A (10-14) slab of potassium tetraselenoantimonate (R3c) was studied in r2SCAN+rVV10 (remark: perhaps lowered by a distortion), where its surface energy γ equals 0.44 J/m². Within r2SCAN, the (100) surface of LiCr4AlC2 (Pmma) is found to have a surface energy γ of 1.62 J/m². Cs4SiTe4 (P-43n) was studied in r2SCAN, where its net spin moment equals 0.00 μB per atom. Within r2SCAN, CsHgF2 (P4/nmm) is found to have a net spin moment of 0.00 μB per atom. LiGaGeSiN4 (I-4) was studied in r2SCANh, where its mean atomic volume equals 10.3 Å³/atom. Within r2SCAN+rVV10, Bi2TeS2 (Pnma) is found to have a density of 7.15 g/cc and a cohesion energy of 3.10 eV/atom. Within r2SCAN+rVV10, HgGa2S2 (Pnnm) is found to have a computed energy band gap of 1.54 eV. BiFe2TaO8 (Imm2) was studied in r2SCAN+U, where its formation energy from the elements equals -1.92 eV/atom. Within SCAN, aluminum arsenate (Cmmm) is found to have a formation energy from the elements of -2.20 eV/atom. Experimentally, AlAsO4 (P3121) has a formation enthalpy of -1431.1 kJ/mol, or -2.4721 eV/atom (298.15 K). Mn2HfO6 (P-31m) was studied in a Pourbaix diagram (r2SCAN+U, with tabulated energies of ions and oxides), where its max. dissolved or volatilized atom fraction (O and H not counted, pH 14, E = 0.6 to 1.5 V) equals 67 %, its volume of O-bearing solid corrosion products normalised to the parent volume where the parent is least stable in the 0.6 to 1.5 V window at pH 14 equals 0.40 and its largest thermodynamic driving force for aqueous decomposition at pH 14 over the 0.6 to 1.5 V potential window equals 0.13 eV/atom. Within r2SCAN, K3Ag5F16 (P422) is found to have a density of 4.25 g/cc, a formation energy with respect to competing phases of 10 meV per atom and a cohesion energy of 3.04 eV/atom. Within r2SCAN+rVV10, MnGaAlTe3Se (P3m1) is found to have a formation energy from the elements of -0.53 eV/atom. Within r2SCAN, Li3O (P-3m1) is found to have a net spin moment of 0.00 μB per atom. Within r2SCAN, SrAgTiNbO6 (R3) is found to have a mean atomic volume of 12.2 Å³/atom. Within r2SCAN, Be2SiON2 (P6_3mc) is found to have a density of 3.14 g/cc, a formation energy with respect to competing phases of 169 meV per atom and a cohesion energy of 5.87 eV/atom. Hf2MnIr (Fm-3m) (double counting: fixed, bands: r2scan, kelvin: 600) was studied in r2SCAN+DMFT at 600 K with a fixed double counting, where its DMFT magnetic-ion character of the band-edge states (lesser of the two edge values, 0 if there is no gap or a broad band defines it) equals 0.00 %. Within r2SCAN, AcCuO3 (Pm-3m) is found to have an energy cost of O2 loss of 2.85 eV per molecule and a first-step weight loss due to O2 release of 2.4 %. Pt2CuHg2 (I4/mmm) was studied in r2SCAN, where its density equals 16.69 g/cc, its cohesion energy equals 3.25 eV/atom and its DOS at E_F equals 0.344 per eV per atom. Ag2Zn2SiO5 (P-1) was studied in r2SCAN, where its mean atomic volume equals 13.8 Å³/atom. TiMoAl2 (Immm) was studied in r2SCAN, where its net spin moment equals 0.00 μB per atom. Within r2SCAN, a (11-22) slab of ε-titanium monoxide is found to have a surface energy γ of 1.82 J/m². Sr3AlWN5 (C2/m) was studied in r2SCAN, where its net spin moment equals 0.00 μB per atom. MoCu3 (Fm-3m) was studied in r2SCAN, where its net spin moment equals 0.00 μB per atom. dibarium ferrite (Ama2) was studied in HSE06, where its average altermagnetic splitting ⟨ΔE⟩ from HSE06 equals 0.021 eV. GdNbSiN4 (C2/c) was studied in r2SCAN, where its mean atomic volume equals 13.8 Å³/atom. A (1-11) slab of Ag2RuCO2F6 (P-1) was studied in r2SCAN, where its surface energy γ equals 0.13 J/m². Na4CdNiO3 (P4/mmm) was studied in r2SCAN, where its net spin moment equals 0.00 μB per atom. BiIn3Te6 (P-31c) was studied in r2SCAN+rVV10, where its net spin moment equals 0.00 μB per atom. Within r2SCAN+rVV10, InNbRuS5 (I-4) is found to have a mean atomic volume of 19.8 Å³/atom. Within r2SCAN+U, SrMnVO5 (C2/c) (remark: not an altermagnet) is found to have a transport spin polarization for the optimal current direction of 0.00 %, a maximum altermagnetic spin splitting of 0.00 eV and a mean altermagnetic band splitting of 0.000 eV. Within r2SCAN+U, Ni2WO5 (P-1) is found to have a density of 7.27 g/cc and a formation energy with respect to competing phases of 124 meV per atom. K8SrCaW4ReO20(AsO4) (P1) (start: r²SCAN) was studied in derived from DFT (r2SCAN), where its band gap of the r2SCAN starting point for G0W0 equals 2.83 eV.